Formula; Symmetry; Case; Method; Remark; Magnetic moment per atom [Bohr magnetons per atom]; lab value
Fe2Pt; R32; on the lattice of Ru2Pt; r²SCAN+rVV10; -; 2.1; -
rutile F2Mn; -; +3.6% biaxial strain in the (001) plane; SCAN; not the ground state; 1.7; -
Fe2Ni3Pt3; C2/m; -; DFT (PBE); -; 1.1; -
Co2CuFe2Ni7; P-4m2; -; DFT (PBE); -; 1.0; -
C2In2Mn3Re3; P-4m2; -4.5% biaxial strain in the (001) plane; DFT (PBEsol); not the ground state; 0.6; -
Co2F2O5Sr3; I4/mmm; -; PBE+U; -; 0.3; -
AgCo2Li3O6; C2/m; -; DFT (PBEsol); -; 0.0; -
FeSi; P63/mmc; -; DFT (PBE); -; 0.8; FeSi (phase not stated): saturation moment per atom 0.1 μB (5 K, disordered alloy, per Fe atom, magnetisation measurements)
FeMnO6Ti2; R3; at 4.5 GPa; DFT (r2SCAN); -; 0.1; -
L10 FePt; P4/mmm; at 20 GPa; DFT (LDA); -; 1.5; FePt (P4/mmm) at ambient pressure: net moment 1.7 μB/atom
Fe2Co3Cu3; P4mm; +2.4% biaxial strain in the (001) plane; DFT (PBE); -; 1.3; -
Co3Fe; Pm-3m; -; DFT (PBEsol); -; 1.9; -
CoTiO3; R-3; -1.5% biaxial strain in the (10-10) plane; DFT (PBE); -; 0.6; -
CoFe2Zn; P4/mmm; on the lattice of Fe2CoAl; DFT (PBE); -; 1.6; -
BaYMn2O5; P4/mmm; +1.2% uniaxial strain along [001]; DFT (PBEsol); not the ground state; 0.9; unstrained BaYMn2O5 (P4/nmm): saturation moment per atom 0.1056 μB (powder, magnetization)
Co8GeSi3; Pm; -; DFT (r2SCAN); -; 0.5; -
NiAs-type AsCr; P63/mmc; -; DFT (LDA); -; 1.1; AsCr (zincblende, F-43m): saturation moment per atom 1.5 μB (film, 300 K, epitaxial on GaAs(001), field in plane, SQUID magnetometry)
Cr5O9Rb3; P31m; -; PBE+U; -; 0.9; -
VSnSe4; P-3m1; -1.5% uniaxial strain along [11-20]; PBE+D3(BJ); -; 0.2; -
triclinic NiO6V2; -; -; BLYP; -; 0.2; -
FeK2O6Sn2; C2221; -; PBE+U; -; 0.4; -
MoNbS6V2; R3; +1% biaxial strain in the (0001) plane; DFT (PBEsol); -; 0.1; -
InNi2O6Y; R3; -; DFT (PBEsol); -; 0.1; -
Ca4Cr6O16Re; C2; -; DFT (r2SCAN); -; 0.0; -
CoPd; P3m1; +2.4% uniaxial strain along [0001]; DFT (PBE); -; 1.1; unstrained CoPd (Fm-3m): saturation moment per atom 1.16 μB (extrapolated to 0 K and infinite field, magnetic induction)
BaMnSb2; I4/mmm; -; optB86b-vdW; -; 0.0; -
C15 TiCo2; Fd-3m; -; DFT (PBE); doubtful; 0.3; -
Fe2Ni2O; Cmmm; -1.5% uniaxial strain along [001]; DFT (PBEsol); -; 1.5; -
CsFeNa2O3; Pmmn; -; PBE+U; -; 0.0; -
Mn2OSe; P-4m2; -; rVV10+U; -; 0.0; -
PtSiV; F-43m; on the lattice of VCoSi; DFT (PBEsol); -; 0.2; -
Be3F9FeRb; P1; -; PBE+U; -; 0.3; -